Calculated properties

rhombohedral ZrSi5C6 (space group R3)
functional: DFT (PBE)
D_calc: 3.709 g/cm^3
nearest-neighbor distance averaged over all atoms: 1.911 angstrom
unit cell dimension a: 5.573 angstrom
lattice constant c: 15.16 angstrom
mean Zr-site bond distance (CN = 4): 2.183 angstrom

rocksalt NaBr (space group Fm-3m), +0.75% biaxial strain in the (111) plane
functional: DFT (PBE)
cell volume per atom: 27.5 Å³/atom
lab value: unstrained NaBr (Fm-3m): volume = 26.65 Å³/atom (305 K, diffraction)

NiSi2 (space group Fm-3m)
functional: optB88-vdW
remark: without LO-TO splitting
highest Γ-point phonon frequency: 303 1/cm

monoclinic MoCr3O8 (space group P2/m), -0.8% uniaxial strain along [001]
functional: DFT (PBE)
magnetic moment per atom: 0.59 μ_B/atom